LDA gives rock-salt ScAs (Fm-3m) a mean atomic volume of 19.2 Å³ per atom. Experimentally, it has a volume of 20.39 Å³/atom (diffraction).
SevenNet-l3i5 (machine-learned potential) predicts that NbTaK₂S₆ (P4/mmm, no. 123) (remark: without LO-TO splitting) has an ω_max(Γ) of 390 cm⁻¹.
PET-OMat-S (machine-learned potential) gives TiTaCSi (R3m) a polycrystalline shear modulus in the Voigt-Reuss-Hill approximation of 42.02 GPa, a modulus of elasticity (Hill average) of 116.6 GPa, a C11 of 251.5 GPa, a C12 of 120.5 GPa, a C13 of 134.2 GPa and a C33 of 283.6 GPa.
PET-OMat-S (machine-learned potential) gives GaSc4N5 (R-3m) a lowest ω_opt(Γ) (< 0 if imaginary) of 83.61 cm⁻¹.
PBE gives rhombohedral Sb (R-3m) (-1% biaxial strain in the (0001) plane) a mean atomic volume of 31.5 Å³ per atom. In experiments on unstrained Sb (R-3m), the volume is 30.21 Å³/atom (299 K, diffraction).
PBEsol predicts that Be₂Mg₂TeSe₃ (R3m, no. 160) has a lowest ω_opt(Γ) (< 0 if imaginary) of 33.68 cm⁻¹.
r2SCAN gives VTi₂ZrSi₄ (Pmmm, no. 47) a density of states within about 0.2 eV of the Fermi energy of 0.504 states/eV per atom.
LDA predicts that NbMoS3Se (P3m1) (+1% uniaxial strain along [1-100]) has a density of states within about 0.2 eV of the Fermi energy of 0.455 states/eV per atom.
B3LYP predicts that PbSb2O6 (R-3m) (at 1.5 GPa) has a calculated smallest direct gap of 3.847 eV.
HSE06 predicts that a sheet of SnGeSb₄Se₈ (remark: doubtful: the step to a band edge, which was taken from another method's bands, may not hold here) has a calculated bandgap energy of 0.40 eV.
PBEsol gives CoCdO₃ (P4/mmm, no. 123) a mean atomic volume of 10.2 Å³ per atom.
PBE predicts that Co₈Si₃Ge (Pm, no. 6) (ferromagnetic configuration) has a magnetic moment per atom of 0.17 μB/atom.
PBEsol predicts that ScLiAs₂O₇ (C2, no. 5) (under uniaxial strain of +1.2% in the [100] direction) has a lattice parameter a of 6.847 Å, a b-axis length of 8.568 Å, a c-axis lattice parameter of 4.863 Å, a mass per unit volume of 3.763 g/cm^3, a mean nearest-neighbour (NN) spacing of 1.764 Å and a shortest bond length from Li to its first coordination sphere of 2.096 Å. In the lab, ScLiAs2O7 (C2) shows a = 6.79, b = 8.532, c = 4.845 Å (single crystal, 293 K, single-crystal X-ray diffraction, on the paper's own axes).
AM05 predicts that Ni₆CoMn (P4/mmm, no. 123) (-1.6% (001) biaxial strain) has a calculated bandgap energy of 0.00 eV.
PBE+U predicts that Ag2Co2Si2O7 (Ama2) has a lattice parameter a of 13.92 Å, a b-axis length of 9.629 Å and a c-axis lattice parameter of 5.146 Å.
PW91 predicts that a sheet of Hf₂TiS₄Se₂ (remark: doubtful: it includes the strain energy of another functional's geometry) has a formation energy of -1.44 eV/atom.